Compound  Symmetry  measured  Method  Band gap by QSGW with the vertex [eV]  Least direct gap by QSGW with the vertex [eV]
BiS₂  C2/m  optical gap = 1.1 eV (at an unstated temperature, by UV-Vis-NIR spectroscopy)  QSGW with the vertex  1.76  1.99
Al₂GeTe  I4̄2d  -  QSGW with the vertex  1.92  1.92